Within r²SCAN, cubic cobalt tin boride Co3SnB (space group No. 221) (remark: metallic, and in good metals electrons carry most of the heat) is found to have a bulk-to-shear modulus ratio of 1.95, a vl of 5.98 km s⁻¹, a transverse speed of sound of 3.30 km s⁻¹, a Debye velocity of 3.68 km s⁻¹, a Debye temperature (ΘD) of 486 K and a lower limit of lattice thermal conductivity of 1.4 W m⁻¹ K⁻¹.
LuVO3 perovskite was studied in r2SCAN+U, where its bulk-to-shear modulus ratio equals 2.14, its vl equals 6.31 km s⁻¹, its transverse speed of sound equals 3.39 km s⁻¹, its Debye velocity equals 3.78 km s⁻¹, its Debye temperature (ΘD) equals 507 K and its lower limit of lattice thermal conductivity equals 1.5 W m⁻¹ K⁻¹.
AgMgZnF6 (space group C2/c) was studied in r²SCAN, where its bulk-to-shear modulus ratio equals 2.73, its vl equals 4.90 km s⁻¹, its transverse speed of sound equals 2.43 km s⁻¹, its Debye velocity equals 2.73 km s⁻¹, its Debye temperature (ΘD) equals 350 K and its lower limit of lattice thermal conductivity equals 1.0 W m⁻¹ K⁻¹.
Within r²SCAN, orthorhombic manganese cobalt rhodium arsenide Mn3Co2RhAs3 (space group No. 38) (remark: metallic, and in good metals electrons carry most of the heat) is found to have a bulk-to-shear modulus ratio of 1.82, a vl of 4.98 km s⁻¹, a transverse speed of sound of 2.80 km s⁻¹, a Debye velocity of 3.12 km s⁻¹, a Debye temperature (ΘD) of 387 K and a lower limit of lattice thermal conductivity of 1.0 W m⁻¹ K⁻¹.
Within r²SCAN, tetragonal Ca-Rh-Pd-Sn compound CaRhPdSn2 (space group No. 129) (remark: metallic, and in good metals electrons carry most of the heat) is found to have a bulk-to-shear modulus ratio of 3.13, a vl of 4.25 km s⁻¹, a transverse speed of sound of 2.01 km s⁻¹, a Debye velocity of 2.26 km s⁻¹, a Debye temperature (ΘD) of 242 K and a lower limit of lattice thermal conductivity of 0.59 W m⁻¹ K⁻¹.
Within r²SCAN, cubic AlN (aluminum nitride) (space group No. 225) is found to have a bulk-to-shear modulus ratio of 1.15, a vl of 12.0 km s⁻¹, a transverse speed of sound of 7.61 km s⁻¹, a Debye velocity of 8.37 km s⁻¹, a Debye temperature (ΘD) of 1235 K and a lower limit of lattice thermal conductivity of 3.7 W m⁻¹ K⁻¹. Measurements on AlN (P63mc) find a longitudinal speed of sound of 10400 m/s (single crystal, thickness extensional mode), a mean speed of sound of 7.092 km/s (single crystal, average of measured single-crystal elastic constants) and a Debye temperature of 1150 K (298 K). Measurements on AlN (wurtzite, P63mc) find a transverse speed of sound of 6333 m/s.
K3Mg2H7 (space group I4/mmm) was studied in r²SCAN, where its bulk-to-shear modulus ratio equals 1.25, its vl equals 5.93 km s⁻¹, its transverse speed of sound equals 3.69 km s⁻¹, its Debye velocity equals 4.07 km s⁻¹, its Debye temperature (ΘD) equals 498 K and its lower limit of lattice thermal conductivity equals 1.3 W m⁻¹ K⁻¹.
Within r2SCAN+U, monoclinic cobalt niobium oxide CoNbO4 (space group No. 12) is found to have a bulk-to-shear modulus ratio of 2.35, a vl of 7.71 km s⁻¹, a transverse speed of sound of 4.01 km s⁻¹, a Debye velocity of 4.49 km s⁻¹, a Debye temperature (ΘD) of 588 K and a lower limit of lattice thermal conductivity of 1.7 W m⁻¹ K⁻¹.
Within r²SCAN, orthorhombic Cu-Ag-Ga compound CuAg2Ga8 (space group No. 71) (remark: metallic, and in good metals electrons carry most of the heat) is found to have a bulk-to-shear modulus ratio of 3.80, a vl of 3.55 km s⁻¹, a transverse speed of sound of 1.57 km s⁻¹, a Debye velocity of 1.77 km s⁻¹, a Debye temperature (ΘD) of 202 K and a lower limit of lattice thermal conductivity of 0.55 W m⁻¹ K⁻¹.
Within r2SCAN+rVV10, PtTiS4 (space group C2/m) is found to have a bulk-to-shear modulus ratio of 1.64, a vl of 3.67 km s⁻¹, a transverse speed of sound of 2.13 km s⁻¹, a Debye velocity of 2.36 km s⁻¹, a Debye temperature (ΘD) of 261 K and a lower limit of lattice thermal conductivity of 0.61 W m⁻¹ K⁻¹.
Within r2SCAN+rVV10, C4H9N9O5 (space group P-1) is found to have a bulk-to-shear modulus ratio of 2.14, a vl of 4.70 km s⁻¹, a transverse speed of sound of 2.52 km s⁻¹, a Debye velocity of 2.82 km s⁻¹, a Debye temperature (ΘD) of 408 K and a lower limit of lattice thermal conductivity of 1.3 W m⁻¹ K⁻¹.
monoclinic Ba-Pt-Ag compound Ba2PtAg2 (space group No. 12) was studied in r²SCAN (remark: metallic, and in good metals electrons carry most of the heat), where its bulk-to-shear modulus ratio equals 2.49, its vl equals 2.75 km s⁻¹, its transverse speed of sound equals 1.40 km s⁻¹, its Debye velocity equals 1.57 km s⁻¹, its Debye temperature (ΘD) equals 149 K and its lower limit of lattice thermal conductivity equals 0.31 W m⁻¹ K⁻¹.